Simulation summary

As measured, FeB (Pnma) has a volume of 8.23 Å³/atom (300 K, diffraction). beta-iron monoboride was studied in DFT (r2SCAN), where its volume equals 8.1 Å3/atom. Within r2SCAN+rVV10, monoclinic NbFeTe3 (space group P2_1/m) is found to have a volume of 26.8 Å3/atom. Experiment gives Ag2Mo2O7 (P-1) a volume of 13.37 Å³/atom (diffraction). triclinic Ag2Mo2O7 (silver dimolybdate) (space group P-1) was studied in DFT (r2SCAN), where its volume equals 13.6 Å3/atom. orthorhombic Cu2RhCa2 (space group Immm) was studied in DFT (r2SCAN), where its volume equals 19.5 Å3/atom. Within r2SCAN+rVV10, monoclinic WSn3Ag8Te4S8 (space group Cm) is found to have a volume of 25.4 Å3/atom. Within DFT (r2SCAN), tetragonal Zr3O4Te2 (space group I4/mmm) is found to have a volume of 17.4 Å3/atom. IrBe15Sn16As32 (space group P1) was studied in DFT (r2SCAN), where its volume equals 22.4 Å3/atom. Within r2SCAN+rVV10, monoclinic Mn15LuSr8Sb16 (space group Cm) is found to have a volume of 28.1 Å3/atom.